Computed values

HSE run on HfPt2O6 (P-31m) finished: theoretical smallest direct gap = 3.368 eV
GFN1-xTB (tight binding) run on cubic titanium disulphide finished: theoretical smallest direct gap = 0.273 eV
HSE run on rhombohedral K4CdAs2 (R-3m, no. 166) finished: theoretical smallest direct gap = 1.336 eV
evGW@r2SCAN run on triclinic MgCdZnSe3 (P1, no. 1) finished: theoretical smallest direct gap = 3.088 eV
HSE run on K2NiF4-type rubidium tetrafluorozincate (I4/mmm, no. 139) finished: theoretical smallest direct gap = 7.805 eV
r²SCAN run on cubic aluminum orthovanadate (F-43m, no. 216), at 1.5 GPa finished: theoretical smallest direct gap = 3.949 eV
mTASK run on CdZnSe2 (R3m) finished: theoretical smallest direct gap = 2.317 eV; vs observed: CdZnSe2 (alloy, F-43m): band gap 2.1 eV (experimental value quoted from Adachi's 2009 compilation)
EV93 run on chalcopyrite silver aluminum disulfide (I-42d, no. 122), biaxial ε∥ = -1.2%, (001) plane finished: theoretical smallest direct gap = 2.662 eV; vs observed: unstrained AgAlS2 (I-42d): band gap 3.13 eV (single crystal, room-temperature gap)